Compound & Space group & lab value & Functional & Remark & Result \\
\hline
zinc blende OSr & F$\bar{4}$3m & OSr (Fm-3m): smallest direct gap 5.79 eV (at X, at an unstated temperature, by optical measurements, on a single crystal) & GGA-PBEsol & doubtful: two programs disagree under PBEsol & calculated minimum vertical band gap 3.335 eV \\
LiLaTe2 & R-3m & - & PET-MAD-S 1.6 (machine-learned potential) & - & formation energy from the elements -1.61 eV atom⁻¹ \\